Simulation summary

DFT (LDA) run on GeSi2N4 [Cc], +0.5% uniaxial strain along [010] finished: mean electron effective mass = 0.59 electron masses
DFT (PBEsol) run on rhodium aluminide [P3m1] finished: volume = 14 Å³ per atom
DFT (PBE) run on Zn7Cu3 [C2] finished: mean distance from the Zn site to its 12 nearest neighbours = 2.691 Å
Stillinger-Weber (force field) run on CdZnSSe [R3m] finished: volume = 24 Å³ per atom
DFT (PBE) run on CsTlSnF₆ [P3m1] finished: theoretical smallest direct gap = 5.046 eV
hybrid DFT (HSE06) run on GeBi₄Te₇ [P3̄m1], uniaxially strained by -1% along [0001] finished: theoretical band gap = 0.7 eV [observed: unstrained GeBi4Te7 (P-3m1): band gap = 0.22 eV (0 K)]
GLLB-SC run on Cd₂SeSO₈ [Amm2], (001) plane strained biaxially by -1.6% finished: hole mass (harmonic mean over directions) = 1.763 m_e
PET-OMAD-S (machine-learned potential) run on zirconium mononitride [P6₃/mmc] finished: bulk modulus = 224 GPa [observed: ZrN (Fm-3m): bulk modulus = 216 GPa (single crystal, from measured single-crystal elastic constants)]